DFT results

At the LDA (VWN) level, IrRh (Pmmn) shows a calculated electronic band gap of 0.00 eV.

At the HSE06 level, the (100) face of barium aluminum telluride (BaAl₂Te₄) (P4/nbm) (4.2 Å thick layer) shows a calculated electronic band gap of 2.85 eV.

At the HSE03 level, a thin film exposing the (111) face of EuPd₃ intermetallic (approx. thickness 7 Å, Y instead of the outermost Eu) shows a calculated electronic band gap of 0.00 eV.

According to GW (G₀W₀@r2SCAN), an atomically thin sheet of TeSe₂ (C2) (thickness of 3 layers) has a calculated electronic band gap of 2.15 eV.

At the HSE06 level, Pb₃SSeTe (P2₁/m) shows a calculated electronic band gap of 1.42 eV.

According to r²SCAN, the (110) face of YZrZn₂ intermetallic (Fm-3m) (4.8 Å thick layer) has a calculated electronic band gap of 0.00 eV.

At the HISS level, gold copper germanide (Au₈CuGe₂) (C2/m) shows a calculated electronic band gap of 0.00 eV.

At the HSE06 level, the (100) surface of ZrTi2In5 (I4/mmm) (10.6 Å film) shows a calculated electronic band gap of 0.00 eV.

According to HISS, Sn₂Pb₃Se₄Te (R3m) has a calculated electronic band gap of 0.58 eV.

According to r²SCAN, the (11-20) face of Sc₂SeS (R3m) (9.1 Å thick layer) has a calculated electronic band gap of 0.00 eV.

At the HSE12s level, the (110) face of TiNbVIr intermetallic (F-43m) (10.9 Å thick layer) shows a calculated electronic band gap of 0.00 eV.

At the HISS level, a thin film exposing the (110) face of iron silicide (FeSi) (thickness: approx. 14 Å) shows a calculated electronic band gap of 0.00 eV.

At the PBEsol+SOC level, Mn₄Co₃Ni intermetallic (P4/mmm) shows a calculated electronic band gap of 0.00 eV.

According to HISS, an atomically thin sheet of vanadium tin sulfide (VSnS₄) (P2/c) (thickness of 2 layers) has a calculated electronic band gap of 1.57 eV.

According to HISS+SOC, the (110) surface of In3P2Sb (Cmc21) (8.4 Å film) has a calculated electronic band gap of 2.07 eV.

According to r2SCANh, LaY2In3Se6 (C2/m) has a calculated electronic band gap of 1.58 eV.

According to HSE06, the (10-10) face of yttrium bismuth sulfide (Y₃Bi₂S) (P-3m1) (14.6 Å thick layer) has a calculated electronic band gap of 0.00 eV.

According to N12, CdO (Fm-3m) has a calculated electronic band gap of 0.00 eV. Experimentally, it has an optical gap of 2.5 eV (direct).

At the PBEsol level, the (010) face of In₂PdPt₂Zr₃Mg (Amm2) (19.6 Å thick layer) shows a calculated electronic band gap of 0.00 eV.

At the HSE06 level, LaAu₂ZnAl intermetallic (I-4m2) shows a calculated electronic band gap of 0.00 eV.

According to HSE06, lead ruthenium oxide (PbRu₂O₆) (P-31m) has a calculated electronic band gap of 0.00 eV.

According to HSE06, the (010) surface of Ge2SeTe (Cm) (8.1 Å film) has a calculated electronic band gap of 1.20 eV.

At the HISS level, CoPt₂Ni₄ intermetallic (C2/m) shows a calculated electronic band gap of 0.00 eV.

At the HSE06 level, the (100) surface of Cs2GeCl5Br (I4mm) (3.7 Å film) shows a calculated electronic band gap of 3.65 eV.

At the r2SCAN+D3(BJ)-ATM+SOC level, the (110) surface of Mg2AuAg (Fm-3m) (6.9 Å film) shows a calculated electronic band gap of 0.00 eV.

According to HSE06, the (110) face of Co₄CuAl₅ intermetallic (P4/mmm) (8.0 Å thick layer) has a calculated electronic band gap of 0.00 eV.

At the HSE06 level, NbO (Pm-3m) shows a calculated electronic band gap of 0.00 eV. Experiment gives it a band gap of 0 eV (a metal, no gap).

At the PBEsol level, the (100) face of Sr₂TeH₂ (I4/mmm) (10.3 Å thick layer) shows a calculated electronic band gap of 0.00 eV.

According to HISS, CoSb₂O₃Br₂ (P-1) (remark: not the ground state) has a calculated electronic band gap of 3.90 eV.

According to PBEsol, the (010) surface of Pb3SnS4 (C2/m) (8.3 Å film) has a calculated electronic band gap of 1.03 eV.

At the HISS level, NiAu₂In intermetallic (I4/mmm) shows a calculated electronic band gap of 0.00 eV.

According to HISS, the (100) face of silver indium gallium telluride (Ag₂InGaTe₄) (I-42m) (15.7 Å thick layer) has a calculated electronic band gap of 1.34 eV. Experimentally, AgGa0.5In0.5Te2 (alloy, I-42d) has a band gap of 1.14 eV (film, optical absorption).